First-principles data

Compound, Symmetry, Case, Method, Remark, Result, experiment
bcc Li, -, -, MEAM (force field), -, polycrystalline shear modulus in the Voigt-Reuss-Hill approximation 10.20 GPa; Young's modulus E in the Hill approximation 25.18 GPa; elastic stiffness constant C11 23.30 GPa; elastic stiffness constant C12 12.07 GPa; elastic stiffness constant C44 15.20 GPa, "shear modulus = 4.3 GPa (bcc), Young's modulus = 11.47 GPa, C11 = 13.5 GPa (cubic, single crystal, 298 K, adiabatic), C12 = 11.44 GPa (bcc, single crystal, 298 K), C44 = 8.78 GPa (bcc, single crystal, 298 K)"
Ga4SbAs3, P-43m, in the unit cell of In4SbAs3, PBE, doubtful, polycrystalline shear modulus in the Voigt-Reuss-Hill approximation 22.20 GPa; Young's modulus E in the Hill approximation 45.61 GPa; elastic stiffness constant C11 40.94 GPa; elastic stiffness constant C12 3.66 GPa; elastic stiffness constant C44 24.94 GPa; Poisson's ratio (Voigt–Reuss–Hill average) 0.027, -
BaZrO2, R3m, -, SevenNet-0 (machine-learned potential), -, polycrystalline shear modulus in the Voigt-Reuss-Hill approximation 21.70 GPa; Young's modulus E in the Hill approximation 60.01 GPa; elastic stiffness constant C11 134.7 GPa; elastic stiffness constant C12 101.7 GPa; elastic stiffness constant C13 50.43 GPa; elastic stiffness constant C33 114.5 GPa, -
B2SbAs, P-4m2, in the unit cell of B2SbP, PBEsol, -, polycrystalline shear modulus in the Voigt-Reuss-Hill approximation 111.9 GPa; Young's modulus E in the Hill approximation 274.6 GPa; elastic stiffness constant C11 335.9 GPa; elastic stiffness constant C12 53.89 GPa; elastic stiffness constant C13 109.4 GPa, -
SnSi3O8, Imm2, -, SevenNet-l3i5 (machine-learned potential), -, polycrystalline shear modulus in the Voigt-Reuss-Hill approximation 139.5 GPa; Young's modulus E in the Hill approximation 350.4 GPa; ω_max(Γ) of the simulation cell 923.4 cm^-1; energy relative to the Cmmm ordering 8.399 meV/atom, -
InBAsSb, R3m, -, PBE, doubtful, polycrystalline shear modulus in the Voigt-Reuss-Hill approximation 36.04 GPa; Young's modulus E in the Hill approximation 90.46 GPa; elastic stiffness constant C11 104.9 GPa; elastic stiffness constant C12 38.26 GPa; elastic stiffness constant C13 30.12 GPa; elastic stiffness constant C33 151.9 GPa, -
InLiO, P4/mmm, -, SevenNet-0 (machine-learned potential), -, polycrystalline shear modulus in the Voigt-Reuss-Hill approximation 28.72 GPa; Young's modulus E in the Hill approximation 74.54 GPa; ω_max(Γ) of the simulation cell 375.8 cm^-1, -
Zn4SSe2Te, I-4, -, Stillinger-Weber (force field), -, polycrystalline shear modulus in the Voigt-Reuss-Hill approximation 33.28 GPa; Young's modulus E in the Hill approximation 87.11 GPa; elastic stiffness constant C11 111.3 GPa; elastic stiffness constant C12 59.85 GPa; elastic stiffness constant C13 58.09 GPa; elastic stiffness constant C33 108.2 GPa, -
TaTi3Ge4Si4, C2, -, PET-OMat-S (machine-learned potential), -, polycrystalline shear modulus in the Voigt-Reuss-Hill approximation 95.12 GPa; Young's modulus E in the Hill approximation 231.0 GPa; Poisson's ratio (Voigt–Reuss–Hill average) 0.214; polycrystalline P-wave velocity 6.295 km s⁻¹; transverse elastic wave velocity in the polycrystal 3.797 km s⁻¹; Debye temperature from elastic constants 503.9 K, -
Li6NiPb2, P-62m, -, MACE-MPA-0 (machine-learned potential), -, polycrystalline shear modulus in the Voigt-Reuss-Hill approximation 13.08 GPa; Young's modulus E in the Hill approximation 33.90 GPa; elastic stiffness constant C11 52.58 GPa; elastic stiffness constant C12 13.91 GPa; elastic stiffness constant C13 16.50 GPa; elastic stiffness constant C33 50.34 GPa, -
VMn2, P63/mmc, -, SevenNet-l3i5 (machine-learned potential), -, polycrystalline shear modulus in the Voigt-Reuss-Hill approximation 80.76 GPa; Young's modulus E in the Hill approximation 218.1 GPa; elastic stiffness constant C11 379.4 GPa; elastic stiffness constant C12 210.8 GPa; elastic stiffness constant C13 170.3 GPa; elastic stiffness constant C33 337.4 GPa, -
Pb3Sc2O5F2, I4/mmm, -, SevenNet-l3i5 (machine-learned potential), -, polycrystalline shear modulus in the Voigt-Reuss-Hill approximation 28.93 GPa; Young's modulus E in the Hill approximation 76.84 GPa; elastic stiffness constant C11 167.5 GPa; elastic stiffness constant C12 62.04 GPa; elastic stiffness constant C13 41.72 GPa; elastic stiffness constant C33 86.89 GPa, -
Pb4SeSTe2, P2/m, -, PBE, -, polycrystalline shear modulus in the Voigt-Reuss-Hill approximation 26.94 GPa; Young's modulus E in the Hill approximation 67.22 GPa; Poisson's ratio (Voigt–Reuss–Hill average) 0.247; polycrystalline P-wave velocity 3.227 km s⁻¹; transverse elastic wave velocity in the polycrystal 1.869 km s⁻¹, -
B2 NiAl, Pm-3m, -, EAM (force field), -, polycrystalline shear modulus in the Voigt-Reuss-Hill approximation 24.29 GPa; Young's modulus E in the Hill approximation 67.39 GPa; elastic stiffness constant C11 104.1 GPa; elastic stiffness constant C12 97.26 GPa; elastic stiffness constant C44 65.40 GPa; Poisson's ratio (Voigt–Reuss–Hill average) 0.387, "shear modulus = 71.5 GPa (B2, 298 K), Young's modulus = 206 GPa (B2), C11 = 204.6 GPa (single crystal), C12 = 135.4 GPa (single crystal), C44 = 116.8 GPa (single crystal), Poisson's ratio = 0.318 (ultrasonic pulse-echo)"
SnSi6C7, I-4m2, -, PET-OMat-S (machine-learned potential), -, polycrystalline shear modulus in the Voigt-Reuss-Hill approximation 159.4 GPa; Young's modulus E in the Hill approximation 374.4 GPa; elastic stiffness constant C11 439.4 GPa; elastic stiffness constant C12 21.16 GPa; elastic stiffness constant C13 115.1 GPa; elastic stiffness constant C33 343.6 GPa, -
2H-InAs, -, -, PET-MAD-S 1.6 (machine-learned potential), -, polycrystalline shear modulus in the Voigt-Reuss-Hill approximation 26.83 GPa; Young's modulus E in the Hill approximation 69.46 GPa; elastic stiffness constant C11 94.24 GPa; elastic stiffness constant C12 41.72 GPa; elastic stiffness constant C13 30.86 GPa; elastic stiffness constant C33 111.7 GPa, "InAs (F-43m): shear modulus = 29.5 GPa (isotropic average of measured elastic constants), Young's modulus = 74 GPa"
K2BiNbO6, Fm-3m, -, PBE, -, polycrystalline shear modulus in the Voigt-Reuss-Hill approximation 86.35 GPa; Young's modulus E in the Hill approximation 199.4 GPa; elastic stiffness constant C11 259.7 GPa; elastic stiffness constant C12 14.39 GPa; elastic stiffness constant C44 68.06 GPa, -
β-GaSe, -, -, PBE+D3(BJ), -, polycrystalline shear modulus in the Voigt-Reuss-Hill approximation 18.89 GPa; Young's modulus E in the Hill approximation 47.24 GPa; elastic stiffness constant C11 92.40 GPa; elastic stiffness constant C12 24.70 GPa; elastic stiffness constant C13 10.39 GPa, -
rock-salt SnS, -, -, PBEsol, -, polycrystalline shear modulus in the Voigt-Reuss-Hill approximation 33.16 GPa; Young's modulus E in the Hill approximation 84.29 GPa; elastic stiffness constant C44 18.94 GPa; transverse elastic wave velocity in the polycrystal 2.503 km s⁻¹; Debye temperature from elastic constants 288.9 K, "SnS (Pnma): shear modulus = 23.11 GPa (polycrystal, 97% dense, ultrasonic speeds), Young's modulus = 39.6 GPa (ultrasonic pulse echo), transverse speed of sound = 1701 m/s (ultrasonic pulse echo); SnS (orthorhombic layer, Pnma): Debye temperature = 300 K (calorimetric, three-dimensional Debye fit over narrow temperature range)"
RuVSi4, P4/mmm, -, SevenNet-0 (machine-learned potential), -, polycrystalline shear modulus in the Voigt-Reuss-Hill approximation 51.80 GPa; Young's modulus E in the Hill approximation 138.7 GPa; elastic stiffness constant C11 183.7 GPa; elastic stiffness constant C12 156.0 GPa; elastic stiffness constant C13 95.08 GPa; elastic stiffness constant C33 232.2 GPa, -
wurtzite SiGe, -, -, GFN1-xTB (tight binding), -, polycrystalline shear modulus in the Voigt-Reuss-Hill approximation 37.97 GPa; Young's modulus E in the Hill approximation 97.61 GPa; total energy with respect to the P3m1 structure -4.57 meV/atom, -
InGaPSb, Pmm2, on the lattice of InGaAsSb, PET-OMat-S (machine-learned potential), -, polycrystalline shear modulus in the Voigt-Reuss-Hill approximation 27.14 GPa; Young's modulus E in the Hill approximation 65.65 GPa, -
cubic perovskite GeTiO3, -, -, SevenNet-0 (machine-learned potential), -, polycrystalline shear modulus in the Voigt-Reuss-Hill approximation 89.03 GPa; Young's modulus E in the Hill approximation 233.6 GPa; elastic stiffness constant C11 360.4 GPa; elastic stiffness constant C12 130.7 GPa; elastic stiffness constant C44 75.03 GPa; Poisson's ratio (Voigt–Reuss–Hill average) 0.312, -
W3MoO12, Cm, -, CHGNet 0.3.0 (machine-learned potential), -, polycrystalline shear modulus in the Voigt-Reuss-Hill approximation 45.05 GPa; Young's modulus E in the Hill approximation 122.3 GPa; Poisson's ratio (Voigt–Reuss–Hill average) 0.357; polycrystalline P-wave velocity 5.812 km s⁻¹; transverse elastic wave velocity in the polycrystal 2.739 km s⁻¹; Debye temperature from elastic constants 376.3 K, -
Al6P5As, P3m1, -, GFN1-xTB (tight binding), -, polycrystalline shear modulus in the Voigt-Reuss-Hill approximation 35.52 GPa; Young's modulus E in the Hill approximation 91.08 GPa; elastic stiffness constant C11 124.0 GPa; elastic stiffness constant C12 45.90 GPa; elastic stiffness constant C13 38.66 GPa; elastic stiffness constant C33 132.3 GPa, -
Co2NiFe, I4/mmm, -, EAM (force field), -, polycrystalline shear modulus in the Voigt-Reuss-Hill approximation 56.19 GPa; Young's modulus E in the Hill approximation 151.1 GPa; elastic stiffness constant C11 195.6 GPa; elastic stiffness constant C12 140.1 GPa; elastic stiffness constant C13 150.2 GPa; elastic stiffness constant C33 183.7 GPa, -
CaPb2PSb, P3m1, -, PBE, -, polycrystalline shear modulus in the Voigt-Reuss-Hill approximation 11.55 GPa; Young's modulus E in the Hill approximation 30.08 GPa; elastic stiffness constant C11 61.27 GPa; elastic stiffness constant C12 21.46 GPa; elastic stiffness constant C13 11.81 GPa, -
CuAu-ordered InGaP2, -, -, PET-MAD-S 1.6+D3(BJ) (machine-learned potential), -, polycrystalline shear modulus in the Voigt-Reuss-Hill approximation 39.67 GPa; Young's modulus E in the Hill approximation 101.0 GPa; elastic stiffness constant C11 134.7 GPa; elastic stiffness constant C12 28.90 GPa; elastic stiffness constant C13 57.34 GPa; elastic stiffness constant C33 111.3 GPa, -
Li2Al4PtNi, R-3m, -, PET-OMat-S (machine-learned potential), -, polycrystalline shear modulus in the Voigt-Reuss-Hill approximation 62.79 GPa; Young's modulus E in the Hill approximation 158.8 GPa; elastic stiffness constant C11 220.2 GPa; elastic stiffness constant C12 69.72 GPa; elastic stiffness constant C13 45.24 GPa; elastic stiffness constant C33 249.9 GPa, -
Li4MoCo3P4, Amm2, -, MACE-MPA-0 (machine-learned potential), -, polycrystalline shear modulus in the Voigt-Reuss-Hill approximation 36.31 GPa; Young's modulus E in the Hill approximation 91.83 GPa, -
YInGa2N4, P2/m, -, PET-MAD-S 1.6 (machine-learned potential), -, polycrystalline shear modulus in the Voigt-Reuss-Hill approximation 82.46 GPa; Young's modulus E in the Hill approximation 216.9 GPa, -
ZrC, P63/mmc, -, PET-OMat-S (machine-learned potential), -, polycrystalline shear modulus in the Voigt-Reuss-Hill approximation 72.76 GPa; Young's modulus E in the Hill approximation 190.7 GPa, "ZrC (Fm-3m): shear modulus = 168 GPa (average shear modulus); ZrC (cubic, Fm-3m): Young's modulus = 407 GPa (293 K, polycrystal average from single-crystal data)"